DFT results

AuCu3 intermetallic (R-3m) by DFT-HSE06 → average volume per atom 13.4 A^3/atom; vs observed: AuCu3 (Pm-3m): volume 13.08 Å³/atom (diffraction)
Ti4Se5Te3 (P3m1) by rVV10 → average volume per atom 24.9 A^3/atom